{"formula": "LaNbS4", "sg": "P21/c", "xc": "r²SCAN+rVV10", "ρ_calc [g/cm3]": 4.19, "decomposition energy ΔE_d (compound minus competing phases) [meV per atom]": 73, "cohesive energy [eV atom⁻¹]": 5.52}
{"formula": "CoSn", "sg": "R-3m", "xc": "r²SCAN", "ρ_calc [g/cm3]": 7.29, "decomposition energy ΔE_d (compound minus competing phases) [meV per atom]": 185, "cohesive energy [eV atom⁻¹]": 3.81, "DOS at the Fermi level [per eV per atom]": 0.53}
{"formula": "Mn4Al3Si5", "sg": "P4mm", "case": "(100) surface", "xc": "r²SCAN", "γ_surf [J m⁻²]": 1.45}
{"formula": "V3O5", "sg": "Cc", "expt.": "V3O5 (P2/c): density = 4.73 g/cm³", "xc": "r²SCAN+U", "ρ_calc [g/cm3]": 4.69, "decomposition energy ΔE_d (compound minus competing phases) [meV per atom]": -7}
{"formula": "Ti4Fe2Ru7Al", "sg": "R-3m", "xc": "r²SCAN", "bulk elastic modulus [GPa]": 228}
{"formula": "Bi2MnHfS6", "sg": "C2/m", "xc": "r²SCAN+rVV10", "V/N [Å³ per atom]": 23.1}
{"formula": "BaCa2(AsO4)2 (01-18) surface", "sg": "R-3", "xc": "r²SCAN", "γ_surf [J m⁻²]": 0.72}
{"formula": "Cs2AgRhCl6", "sg": "Fm-3m", "case": "(100) surface", "xc": "r²SCAN", "γ_surf [J m⁻²]": 0.30}
{"formula": "MgZnScAlS5", "sg": "P3m1", "xc": "r²SCAN", "calculated minimum direct band gap [eV]": 1.22}
{"formula": "Sr2InAlO5", "sg": "P21/m", "xc": "r²SCAN", "magnetic moment per atom [Bohr magnetons per atom]": 0.00}
{"formula": "YBiIrSe5", "sg": "Pm", "xc": "r²SCAN+rVV10", "ρ_calc [g/cm3]": 7.20, "decomposition energy ΔE_d (compound minus competing phases) [meV per atom]": 61, "cohesive energy [eV atom⁻¹]": 4.42, "DOS at the Fermi level [per eV per atom]": 0.11}
{"formula": "Ni2Pd16B3", "sg": "C2/m", "xc": "r²SCAN", "V/N [Å³ per atom]": 13.7}
{"formula": "K2Ba3Nb2Re2O13", "sg": "C2/m", "xc": "r²SCAN", "maximum magnetic moment on an individual atom [μB]": 1.13, "saturation magnetisation μ_0M_s [T]": 0.00, "energy gain of the FM state over the most stable alternative spin configuration [meV per magnetic atom]": -41}
{"formula": "Ag2Hg2GeO5", "sg": "C2", "case": "ISPIN = 1", "xc": "r²SCAN+rVV10", "ΔE_f [eV atom⁻¹]": -0.78}
{"formula": "CdCr2SeS3", "sg": "Imm2", "xc": "r²SCAN", "modulus of rigidity [GPa]": 33, "Young's modulus [GPa]": 87}
{"formula": "Ru2AgP3", "sg": "Pnma", "xc": "r²SCAN+rVV10", "magnetic moment per atom [Bohr magnetons per atom]": 0.00}
{"formula": "YMnBO5", "sg": "C2/c", "xc": "r²SCAN+U", "ΔE_f [eV atom⁻¹]": -2.79}
{"formula": "CoGaAl", "sg": "Cmcm", "xc": "r²SCAN", "ρ_calc [g/cm3]": 5.76, "decomposition energy ΔE_d (compound minus competing phases) [meV per atom]": 62, "cohesive energy [eV atom⁻¹]": 4.02, "DOS at the Fermi level [per eV per atom]": 0.32}
{"formula": "LaF3", "sg": "Pmmn", "expt.": "LaF3 (P-3c1): density = 5.9 g/cm³ (293 K), cohesive energy = 6.13 eV per atom (heats of formation)", "xc": "r²SCAN", "ρ_calc [g/cm3]": 6.42, "decomposition energy ΔE_d (compound minus competing phases) [meV per atom]": 95, "cohesive energy [eV atom⁻¹]": 6.06}
{"formula": "Nb3Ir", "sg": "Pm-3n", "case": "reaction: uptake_H2", "xc": "RPA, on the same equation", "−ΔE_RPA for H2 uptake [eV per molecule]": 0.34}
{"formula": "VNiSi2", "sg": "Pnnm", "xc": "r²SCAN", "magnetic moment per atom [Bohr magnetons per atom]": 0.00}
{"formula": "TlGaO3", "sg": "P63/mmc", "xc": "r²SCAN", "magnetic moment per atom [Bohr magnetons per atom]": 0.00}
{"formula": "orthorhombic BaSi2", "sg": "Pnma", "xc": "LAK", "magnetic moment per atom [Bohr magnetons per atom]": 0.00}
{"formula": "RbBaHgSb", "sg": "F-43m", "xc": "r²SCAN", "ρ_calc [g/cm3]": 5.98, "cohesive energy [eV atom⁻¹]": 2.23}
{"formula": "Sr3Zr2O7", "sg": "I4/mmm", "xc": "r²SCANh", "calculated bandgap energy [eV]": 4.64}
{"formula": "KPdSb2", "sg": "R3m", "xc": "r²SCAN+rVV10", "ρ_calc [g/cm3]": 5.64, "decomposition energy ΔE_d (compound minus competing phases) [meV per atom]": 51, "cohesive energy [eV atom⁻¹]": 3.19, "DOS at the Fermi level [per eV per atom]": 0.27}
{"formula": "Ni4Pd", "sg": "Immm", "xc": "r²SCAN+rVV10", "V/N [Å³ per atom]": 11.4}
{"formula": "Mg2WSe4", "sg": "P2", "xc": "r²SCAN+rVV10", "V/N [Å³ per atom]": 24.3}
{"formula": "NiTiB6N6F6", "sg": "P312", "xc": "r²SCAN", "ΔE_f [eV atom⁻¹]": -2.05}
{"formula": "Mn3FeB2 (2 0 1) surface", "sg": "Fmm2", "xc": "r²SCAN", "γ_surf [J m⁻²]": 2.78}
{"formula": "AgF2", "sg": "P41212", "expt.": "AgF2 (Pbca): volume = 13.80 Å³/atom (diffraction)", "xc": "r²SCAN", "V/N [Å³ per atom]": 14.0}
{"formula": "Au3P2", "sg": "Cmcm", "case": "ISPIN = 1", "xc": "r²SCAN+rVV10", "ρ_calc [g/cm3]": 11.17, "cohesive energy [eV atom⁻¹]": 3.68, "DOS at the Fermi level [per eV per atom]": 0.209}